Simulation summary

1. HgPbSe2 in P3m1: GW (G0W0@PBE) calculated band gap 0.71 eV
2. FeSi-type RuSi: HSE06 (remark: doubtful: the step to a band edge, which was taken from another method's bands, may not hold here) calculated band gap 0.62 eV [experiment: band gap = 0.31 eV (activated resistivity)]